{"formula": "cubic intermetallic FeCo2Ga", "sg": "No. 225", "xc": "mBEEF", "density of states within about 0.2 eV of the Fermi energy [states/eV per atom]": 0.333, "average band velocity magnitude at EF [10⁵ m/s]": 5.317, "spin polarization near the Fermi level [%]": 18.29, "maximum site-projected spin moment [μB]": 2.865}
{"formula": "double perovskite CuSr2TeO6", "xc": "LDA", "magnetic moment [μB/atom]": 0.10}
{"formula": "orthorhombic Al3Ga3N5P", "sg": "No. 25", "case": "-1.5% [010] uniaxial strain, lateral dimensions fixed", "xc": "r2SCAN", "remark": "doubtful: the average over energy may be far from the value at the Fermi level itself, and can even change the other way", "density of states within about 0.4 eV of the Fermi energy [states/eV per atom]": 0.029}
{"formula": "orthorhombic intermetallic Cd2LaNi", "sg": "No. 63", "case": "uniaxial strain ε = -0.75% along [010]", "xc": "r2SCAN", "distance from cadmium to the furthest atom in its first coordination sphere [Å]": 3.403, "average lateral strain [%]": 0.230}
{"formula": "orthorhombic magnesium cadmium zinc selenide MgCdZn3Se5", "sg": "No. 44", "xc": "PET-MAD-S 1.6 (machine-learned potential)", "volume per atom [Å3/atom]": 24.6}
{"formula": "MgCd3SSe3", "sg": "P3m1", "xc": "r2SCAN", "hole effective mass mh* harmonically averaged over directions [m₀]": 0.376}
{"formula": "rhombohedral titanium vanadium nitride TiVN2", "sg": "No. 166", "xc": "r2SCAN", "density of states within about 0.2 eV of the Fermi energy [states/eV per atom]": 0.531, "average band velocity magnitude at EF [10⁵ m/s]": 4.718}
{"formula": "rhombohedral Mg5Hg2S4Se3", "sg": "No. 160", "xc": "r2SCAN", "E_form [eV per atom]": -1.17}
{"formula": "Cd4IrAuIn2", "sg": "P-6m2", "xc": "r2SCAN", "density of states within about 0.2 eV of the Fermi energy [states/eV per atom]": 0.243}
{"formula": "tetragonal intermetallic CrPd6Zn", "sg": "No. 123", "case": "parallel magnetic moments", "xc": "r2SCAN", "maximum site-projected spin moment [μB]": 3.131}
{"formula": "tetragonal intermetallic Pd2NiSn", "sg": "No. 123", "xc": "r2SCAN", "E_form [eV per atom]": -0.34}
{"formula": "tetragonal intermetallic TaRhPtZn", "sg": "No. 119", "xc": "BLYP", "density of states within about 0.2 eV of the Fermi energy [states/eV per atom]": 0.397, "average band velocity magnitude at EF [10⁵ m/s]": 3.174}
{"formula": "Co3FeNi2", "sg": "P3m1", "xc": "MACE-MPA-0 (machine-learned potential)", "E_form [eV per atom]": 0.03}
{"formula": "cubic intermetallic Hf3Sn", "sg": "No. 221", "xc": "OFR2", "volume per atom [Å3/atom]": 21.0}
{"formula": "rhombohedral aluminum molybdenum carbide Al3MoC4", "sg": "No. 166", "case": "constrained to the Ti3MoC4 lattice", "xc": "HSE03", "computed Eg [eV]": 0.00}
{"formula": "CeSeF", "sg": "P4/nmm", "xc": "PBEsol", "mass density [g/cc]": 6.966, "average distance from each atom to its closest neighbor [Å]": 2.688, "unit-cell parameter a [Å]": 3.988, "lattice parameter c [Å]": 7.135, "mean distance between the selenium site and the 13 closest atoms [Å]": 3.217, "experimental value": "a = 4.09, c = 7.15 Å (PbFCl type)"}
{"formula": "tetragonal intermetallic Zr2TaCu3", "sg": "No. 123", "xc": "PBEsol", "C33 [GPa]": 177.4, "C44 [GPa]": 45.93, "νH": 0.401}
{"formula": "WRu4NiAl2", "sg": "R-3m", "case": "+2.4% biaxial strain in the (10-10) plane", "xc": "LDA", "density of states within about 0.2 eV of the Fermi energy [states/eV per atom]": 0.737}
{"formula": "hexagonal copper gallium iron oxide Cu2GaFeO4", "sg": "No. 187", "xc": "MACE-MPA-0 (machine-learned potential)", "C44 [GPa]": 29.85, "νH": 0.325, "longitudinal acoustic velocity (polycrystalline average) [km/s]": 6.019, "isotropic aggregate VS [km/s]": 3.064, "elastic-constant Debye temperature TD [K]": 450.6}
{"formula": "rhombohedral Sn2NbS3Se3", "sg": "No. 146", "case": "at a pressure of 6 GPa", "xc": "optB88-vdW", "remark": "doubtful: the average over energy may be far from the value at the Fermi level itself, and can even change the other way", "density of states within about 0.2 eV of the Fermi energy [states/eV per atom]": 0.241}
{"formula": "tetragonal barium platinum silicide BaPtSi3", "sg": "No. 107", "xc": "PET-OMAD-S (machine-learned potential)", "remark": "without LO-TO splitting", "ω_max(Γ) [cm⁻¹]": 345}
{"formula": "beta-tetrathiafulvalene (C6H4S4)", "case": "at a pressure of 2 GPa", "xc": "PET-OMat-S+D3(BJ) (machine-learned potential)", "volume per atom [Å3/atom]": 12.4, "experimental value": "C6H4S4 (P-1) at ambient pressure: volume 14.46 Å³/atom (100 K, diffraction)"}
{"formula": "monoclinic lead tin beryllium selenide PbSnBeSe3", "sg": "No. 11", "xc": "r2SCAN", "E_form [eV per atom]": -0.57}
{"formula": "rhombohedral intermetallic Sr2RhZn", "sg": "No. 160", "xc": "SevenNet-l3i5 (machine-learned potential)", "bulk modulus B0 [GPa]": 17}